The (100) surface of CuSe2 (Pnnm) (thickness t = 5.0 Å) was studied in SevenNet-l3i5 (machine-learned potential), where its surface energy per unit area equals 0.20 J/m2.
GaP was studied in PBEsol, where its effective mass of electrons equals 0.31 m_e. Experiment gives it an electron mass of 0.254 m_e (n-type, cyclotron mass, B along [100], pulsed-field cyclotron resonance).
The (001) surface of rock-salt InN (thickness t = 16.3 Å) was studied in PBEsol, where its avg. NN distance rNN equals 2.309 Å, its extent of the slab's atomic coordinates along the surface normal equals 13.90 Å and its separation of the closest pair of atoms equals 2.298 Å.
Within r2SCAN, the neutral S self-interstitial in InPS4 (I-4) (pure-element reservoirs, 30-atom supercell) (remark: doubtful: it includes the strain energy of another functional's geometry) is found to have an E_f of 0.93 eV.
Within PBEsol, Pb4SSeTe2 (C2/m) is found to have a Debye temperature (elastic) of 198.2 K.
Within PBE+rVV10L, the (101) surface of Ru2LaP2 (I4/mmm) (thickness t = 7.5 Å) is found to have an E_vac − EF of 4.69 eV.
A nanosheet of CdGeBr6 (R3) (1 ML) was studied in HSE06@PBE, where its E_vac − E_VBM equals 7.75 eV.
Hf2Zr2Nb2C3N3 (Pm) was studied in PBEsol, where its DOS near EF (about ±0.4 eV) equals 0.268 states/eV per atom and its energy relative to the composition-weighted average of Hf4Nb2C3N3 and Zr4Nb2C3N3 in their Pm forms equals 3.223 meV per atom.
Within vdW-DF, the (100) surface of YCuAs2 (P4/nmm) (7.7 Å film) is found to have a DOS near EF (about ±0.2 eV) of 0.182 states/eV per atom.
Ga substituting for Si in Mg2GeSiN4 (P21) (1 in 4) was studied in r2SCAN+rVV10 (remark: doubtful: it includes the strain energy of another functional's geometry), where its substitutional energy equals 4.34 eV.
A nanosheet of PtMnSeS3 was studied in LDA, where its maximum local spin moment equals 2.852 μB.
Within HSE06@PBE, the (001) surface of WSBr (F-43m) (thickness t = 5.0 Å) is found to have an E_vac − E_VBM of 4.67 eV.
The (010) surface of Zr4CN3 (C2/m) (thickness t = 8.1 Å) was studied in PET-OMat-S (machine-learned potential), where its surface energy per unit area equals 2.50 J/m2.
Within PET-OMAD-S (machine-learned potential), a neutral Zr vacancy (next to 4 C and 2 N) in Zr3CN2 (I4/mmm) (30-atom cell, from the pure elements) is found to have an E_f of 6.13 eV.
Substitutional Sr on the Ba site in ScBaGeH (P-6m2) (1 of 8 replaced) was studied in r2SCAN, where its substitutional energy equals 0.02 eV.
Within LDA, a nanosheet of NbSSe (P-3m1) (1 ML) (remark: doubtful) is found to have an E_vac − EF of 6.05 eV.
YScN2 (P4/mmm) was studied in SevenNet-0+D3(BJ) (machine-learned potential), where its lowest zone-center optical phonon frequency (negative if imaginary) equals 190.2 1/cm.
Cr6Cu2CN (Fm-3m) was studied in PBEsol (remark: doubtful: the cell and its end members may not have kept one structure), where its energy relative to the composition-weighted average of Cr3CuN and Cr3CuC in their Pm-3m forms equals 1.810 meV per atom.
Within PBE, the (11-20) surface of PbSnSeTe (R3m) (8.7 Å film) is found to have an E_vac − E_VBM of 4.57 eV.
A neutral vacancy on the Pt sublattice (next to 1 S and 5 Se) in Pt3S2Se4 (C2/m) (cell size N_atoms = 27) was studied in r2SCAN+rVV10 (remark: doubtful: the cell, or its vacuum, may be too small for this result), where its DOS near EF (about ±0.4 eV) equals 0.168 states/eV per atom.
A nanosheet of SnZrSe4 (P2/m) (1 ML) was studied in PW91, where its DOS near EF (about ±0.2 eV) equals 0.218 states/eV per atom.
Substitutional Al on the Sn site (site 2 of 2) in Sn2Si3Ge5 (Cm) (1 of 6 replaced) was studied in MACE-MPA-0 (machine-learned potential), where its substitutional energy equals -0.14 eV.
Within LDA, the (010) surface of TiNbO4 (Cmmm) (10.0 Å film) is found to have an avg. NN distance rNN of 1.914 Å, an extent of the slab's atomic coordinates along the surface normal of 9.246 Å and a separation of the closest pair of atoms of 1.808 Å.
Pb substituting for Bi in BiSbSTe2 (R3m) (14.3% Pb) was studied in PBE+D3(BJ), where its calculated width of the largest electronic gap close to EF equals 0.546 eV and its calculated occupied-unoccupied gap equals 0.000 eV.
Ru3Ta2Ti (P4/mmm) was studied in PBEsol, where its atomic volume equals 15.0 Å³ per atom.
A (001) film of SnBi (about 10 Å thick) was studied in r2SCAN, where its E_vac − EF equals 4.07 eV.
The (010) surface of In2Cu3ScO6 (C2/m) (thickness t = 9.8 Å) was studied in PBEsol, where its surface energy per unit area equals 0.95 J/m2.
Within PBE, NaTl-type ZnLi (Fd-3m) is found to have an a-axis length of 6.167 Å, a mass density of 4.097 g/cc, an avg. NN distance rNN of 2.670 Å and a separation of the closest pair of atoms of 2.670 Å. Experiment gives it a = 6.209 Å.
A (100) surface slab of Ni5Pd (t_film ≈ 8 Å, surface ∥ parent {110}_cubic, outermost Ni → Co) was studied in r2SCAN, where its DOS near EF (about ±0.2 eV) equals 1.036 states/eV per atom, its spin polarization near the Fermi level equals -66.91 % and its maximum local spin moment equals 2.118 μB.
Within PBE, the (11-20) surface of AlGaIn2N4 (P3m1) (thickness t = 8.4 Å) is found to have an avg. NN distance rNN of 1.980 Å, an extent of the slab's atomic coordinates along the surface normal of 7.372 Å and a separation of the closest pair of atoms of 1.815 Å.
Within PET-OMat-S (machine-learned potential), the (100) surface of orthorhombic ZnSiN2 (thickness t = 13.2 Å) is found to have a surface energy per unit area of 1.85 J/m2.
The (100) surface of Al2O3 (Pbcn) (thickness t = 10.6 Å) was studied in HSE06, where its calculated band gap Eg equals 5.59 eV. Experiment gives bulk Al2O3 (phase not stated) a band gap of 8.7 eV.